TiCd2Sn (P4/mmm); HSE06; bulk modulus: 86 GPa
HfSe (P63/mmc); HSE06; lowest optical phonon at the zone centre (negative if imaginary): 116.0 cm⁻¹
ZnGe2 (Fm-3m); mBEEF (remark: doubtful: the k-mesh, or the interpolation on it, may be too coarse); density of states within about 0.2 eV of the Fermi level: 0.166 states/eV per atom; mean Fermi velocity: 6.388 10⁵ m/s
SrSnF6 (P312), +5.4% shear strain between [11-20] and [1-100]; r²SCANh; calculated smallest direct gap: 7.698 eV
K2InI5 (C2); CAM-B3LYP+SOC (remark: without LO-TO splitting); highest zone-center phonon frequency: 179 cm⁻¹
Hf2Ti2O (P4/mmm), +2% uniaxial strain along [110]; HSEsol; volume: 15.9 Å³ per atom
ZrHf3C4 (Cmmm), on the lattice of ZrTa3C4; r2SCAN; density of states within about 0.2 eV of the Fermi level: 0.121 states/eV per atom
Cs3RbPd2Te4 (C2); r2SCAN; lowest optical phonon at the zone centre (negative if imaginary): 35.05 cm⁻¹
Li2AgBiCl6 (R3); PBEsol; formation energy: -1.25 eV per atom
Ga3Al3P5As (P3m1); PBEsol; volume: 20.7 Å³ per atom
Co5Ir (C2/m); HSE06; calculated band gap: 0.00 eV
Zr3S2Se4 (P-3m1); rVV10; lowest optical phonon at the zone centre (negative if imaginary): 22.47 cm⁻¹
TiGaB (P-6m2); MACE-MPA-0 (machine-learned potential); volume: 12.3 Å³ per atom
NiSnO3 (R-3), -1.5% uniaxial strain along [11-20]; PBEsol; lowest optical phonon at the zone centre (negative if imaginary): 139.2 cm⁻¹
RuAl2 (Fddd), at 8 GPa; PET-OMAD-S (machine-learned potential); shear modulus (Hill average): 108.0 GPa; Young's modulus (Hill average): 274.4 GPa; Poisson's ratio (Hill average): 0.270; longitudinal speed of sound in a polycrystal: 7.232 km/s; transverse speed of sound in a polycrystal: 4.060 km/s; elastic Debye temperature: 570.7 K [measured: RuAl2 (orthorhombic TiSi2 type, Fddd) at ambient pressure: Debye temperature 520 K (ceramic, from elastic constants, ultrasonic pulse echo)]
V2Mn3Al (Cmmm); PBEsol (remark: doubtful); longitudinal speed of sound in a polycrystal: 7.336 km/s; transverse speed of sound in a polycrystal: 4.120 km/s; elastic Debye temperature: 601.4 K
BaGeTe2 (R-3m); r2SCAN; formation energy: -0.93 eV per atom
Bi2O2BrI (P4mm); rev-vdW-DF2 (remark: without LO-TO splitting); highest zone-center phonon frequency: 438 cm⁻¹
KSrCO3F (P-6m2), -2% biaxial strain in the (0001) plane; r2SCAN; strain normal to the (0001) plane: 0.721 %
C49 ZrSi2, -1% biaxial strain in the (001) plane; OFR2; volume: 16.3 Å³ per atom [measured: unstrained ZrSi2 (Cmcm): volume 16.79 Å³/atom (diffraction)]
NaC2O2 (C2/m); r2SCAN; calculated smallest direct gap: 2.869 eV
Al2In2PAsSb2 (Fmm2), +2% uniaxial strain along [100]; HSE06 (remark: without LO-TO splitting); highest zone-center phonon frequency: 352 cm⁻¹
InGaAlBSb4 (I-4); SOGGA (remark: doubtful); mean electron effective mass: 0.23 electron masses
ScIn2YN4 (C2/m); HSE06; calculated smallest direct gap: 3.148 eV
ZnGe (C2/m); optB86b-vdW (remark: doubtful: it includes the strain energy of another functional's geometry); formation energy: 0.16 eV per atom
Rb6OTe2 (P-3m1); r²SCAN+D3(BJ)-ATM; mean electronic relative permittivity: 3.725; long-wavelength refractive index (mean over directions): 1.930
K3LuBr6 (R3); PBEsol; mean electron effective mass: 0.36 electron masses
BaCaF2 (R-3m); PBEsol; lowest optical phonon at the zone centre (negative if imaginary): 106.0 cm⁻¹
Ir2RhCu (Pmm2); PBEsol; bulk modulus: 302 GPa
Nb3V2Zn (Cmmm); HSE03 (remark: doubtful: it relaxed to a cell whose proportions differ from the given one's by over 8%); calculated band gap: 0.00 eV
LiCuH (P4/mmm); LDA; density of states within about 0.2 eV of the Fermi level: 0.224 states/eV per atom; mean Fermi velocity: 8.397 10⁵ m/s
Mo6RuNi (Pm-3); MACE-MPA-0 (machine-learned potential); lowest optical phonon at the zone centre (negative if imaginary): 68.55 cm⁻¹